- PtTaS3Se, 2D form: r2SCAN meta-GGA calculated band-gap energy 0.00 eV
- cubic BiCoAg2 [Fm-3m]: MACE-MPA-0 (machine-learned potential) elastic constant C11 49.98 GPa, elastic constant C12 82.72 GPa, elastic constant C44 9.54 GPa
- tetragonal RuNb3CN2 [I4mm], at 6 GPa: DFT (PBEsol) calculated band-gap energy 0.00 eV
- orthorhombic In3BiSe2Te4 [Imm2]: PET-OMAD-S (machine-learned potential) E_f -0.19 eV/atom
- Sc2NbVAl4Sb4 [C222], -1.6% biaxial strain in the (010) plane: DFT (PBEsol) a-axis length 8.968 Å, b-axis lattice constant 9.445 Å, cell parameter along the c axis 5.236 Å, crystallographic density Dx 6.206 g cm⁻³, mean nearest-neighbour (NN) spacing 2.779 Å, minimum distance from Al to its nearest neighbors 2.778 Å
- tetragonal Ti2ZrPb3O9 [P4mm]: PBE0 calculated direct band gap 4.611 eV
- Fe2Sb [P4/nmm]: rVV10 (remark: not the ground state) magnetization M 0.00 μ_B/atom
- Ga2TeSe [P3m1], at 2 GPa: HSE06@PBE calculated direct band gap 0.949 eV [observed: GaTe0.5Se0.5 (alloy, monoclinic, C2/m): band gap = 1.8 eV (nanostructure, photoluminescence)]
- trigonal ReMo2NbS8 [P3m1]: DFT-LDA electronic density of states near the Fermi level (within about 0.4 eV) 0.410 states/eV per atom, max. atomic spin moment ms 0.061 Bohr magnetons, spin polarisation near the Fermi level 2.55 %
- SnGeSi2O8 [C2], +1% biaxial strain in the (010) plane: r2SCAN meta-GGA average volume per atom 15.3 Å3/atom
- rutile GeO2: DFT (PBEsol) average volume per atom 9.4 Å3/atom [observed: volume = 9.22 Å³/atom (diffraction)]
- Ga4AlP5 [I-4m2]: HSEsol calculated band-gap energy 2.20 eV
- tetragonal HfZrSr2O6 [P4mm]: r2SCAN meta-GGA (remark: doubtful: it includes the strain energy of another functional's geometry) total-energy difference E − E_Amm2 0.33 meV atom⁻¹
- monoclinic ordered Sn0.4Si0.6C [Cm]: MACE-MPA-0 (machine-learned potential) VRH shear modulus G 106.9 GPa, VRH Young's modulus 267.2 GPa
- monoclinic Mn2GeMoO7 [Cm], -3% biaxial strain in the (001) plane: DFT (PBEsol) largest Ge–ligand distance in the first coordination shell 1.784 Å, (001) out-of-plane strain 3.383 %
- hexagonal MnSrO3 [P63/mmc], spins alternating (0001) planes: PBE+U calculated direct band gap 2.459 eV [observed: MnSrO3 (4H hexagonal perovskite, P63/mmc): band gap = 2.5 eV (film, UV-Vis transmission)]
- berthierite (FeSb2S4) [Pnma], at 4 GPa: r2SCAN meta-GGA calculated band-gap energy 0.51 eV
- Sc2InGaO6 [R3]: DFT (PBEsol) electron effective mass 0.38 m0
- trigonal LiRbSO [P3m1]: LAK calculated direct band gap 0.970 eV
- monoclinic Cu3Ni2 [C2/m], -3% uniaxial strain along [100]: optB88-vdW (remark: doubtful: the average over energy may be far from the value at the Fermi level itself, and can even change the other way) electronic density of states near the Fermi level (within about 0.2 eV) 0.742 states/eV per atom
- trigonal Al3NPAs [P3m1], -1.5% uniaxial strain along [0001]: DFT (PBE) strain energy Es 1.773 meV atom⁻¹, stress along the uniaxial loading direction (positive for tension) -2.265 GPa
- tetragonal Fe2ScLiO4 [P4/mmm]: PET-OMat-S (machine-learned potential) lowest optical phonon frequency at Γ (imaginary shown as negative) -188.4 cm^-1
- CePbAl2O6 [R32], -3.6% biaxial strain in the (0001) plane, other dimensions held: DFT (PBE) calculated direct band gap 0.308 eV
- CrI3, 2D form, +0.75% biaxial strain in its plane: DFT (PBEsol) ionization energy 5.68 eV